Simulation summary

formula  symmetry  system  method  remark  top zone-centre optical mode [1/cm]  measured
alpha-quartz silicon dioxide  -  under 4.5 GPa pressure  LDA  without LO-TO splitting  1132  SiO2 (P3221) at ambient pressure: highest zone-centre phonon 1157 cm⁻¹ (1.5 K, infrared reflectivity fit)
wurtzite zinc(II) oxide  P6₃mc  -  PBE  without LO-TO splitting  511  highest zone-centre phonon 551.7 cm⁻¹ (single crystal, 10 K, inelastic neutron scattering)
MgZn intermetallic  P6̄m2  biaxially strained by +1.5% in the (0001) plane, cell otherwise fixed  PBEsol  without LO-TO splitting  284  -
Al₄As₃Sb  R3m  under 8 GPa pressure  GFN1-xTB (tight binding)  without LO-TO splitting  478  -
TaSi₂ (tantalum disilicide)  I4/mmm  -  PBEsol  without LO-TO splitting  350  -
BaSn₃ intermetallic  Pm3̄m  -  PBEsol  without LO-TO splitting  138  -
Na₃Hg intermetallic  Fm3̄m  under 6 GPa pressure  PBEsol  without LO-TO splitting  191  -
lanthanum scandium ruthenium oxide (La₂ScRuO₆)  Fm3̄m  -  MACE-MPA-0 (machine-learned potential)  without LO-TO splitting  768  -
Mg₂Pb (dimagnesium plumbide)  Fm3̄m  -  PBE  without LO-TO splitting  194  -
In₄PAs₃  P4̄3m  -0.8% [111] uniaxial strain  r²SCAN  without LO-TO splitting  301  -
SiGe  P3̄m1  -3% [0001] uniaxial strain  GFN1-xTB (tight binding)  without LO-TO splitting  418  Si0.5Ge0.5 (diamond-type random alloy, Fd-3m): highest zone-centre phonon 490 cm⁻¹ (film, 300 K, Raman scattering)
Co2AgCu  P2/m  -  EAM (force field)  without LO-TO splitting  269  -
Na₆O₂BrI  P4/mmm  -  SevenNet-0 (machine-learned potential)  without LO-TO splitting  365  -
SnGe3Se2Te2  C2/m  -  MACE-MPA-0 (machine-learned potential)  without LO-TO splitting  160  -
WB₄ (tungsten tetraboride)  Immm  biaxially strained by +1.5% in the (001) plane, cell otherwise fixed  PBEsol  without LO-TO splitting  852  -
tantalum niobium vanadium nitride (TaNb₂V₃N₆)  Pm  -  PET-OMat-S (machine-learned potential)  without LO-TO splitting  702  -
Pd₂GaAl₃ intermetallic  Fmm2  -  PET-OMat-S (machine-learned potential)  without LO-TO splitting  305  -
MoP  P-6m2  -1.5% biaxial strain in the (0001) plane  LDA  without LO-TO splitting  434  unstrained MoP (P-6m2): highest zone-centre phonon 409 cm⁻¹ (single crystal, Raman at room temperature)
α-tungstic oxide  P4/nmm  -  PBE  without LO-TO splitting  1027  -
strontium calcium oxide (SrCaO₂)  P6̄m2  -  rigid-ion Morse (force field)  without LO-TO splitting  579  -
lanthanum silver oxide (LaAgO₂)  R3̄m  under 10 GPa pressure  PBEsol  without LO-TO splitting  644  -
HgZnSe2  P63mc  -  Stillinger-Weber (force field)  without LO-TO splitting  317  -
calcite-type scandium orthoborate  -  +3.6% shear, axes [0001] and [11̄00]  PBEsol  doubtful: differences from other cells or methods may come from unequal k-meshes, smearings or other settings; without LO-TO splitting  1218  -
tungsten molybdenum oxide (WMoO₆)  P4/mmm  -  PET-MAD-S 1.6 (machine-learned potential)  without LO-TO splitting  890  -